Simulation summary

DFT (r2SCAN) predicts that HfZrFeRu [F-43m] has a computed E_gap of 0.00 eV.
hybrid DFT (HSE06) gives CaAgTl2Cl5 [Cmc21, #36] a computed E_gap of 3.99 eV.
In the lab, Sb2SeS2 (alloy, Pnma) shows a band gap of 1.42 eV (film, optical transmission). hybrid DFT (HSE06) predicts that Sb2SeS2 [R-3m, #166] has a computed E_gap of 0.88 eV.
hybrid DFT (HSE06) predicts that TiS [I41md, #109] has a computed E_gap of 0.08 eV.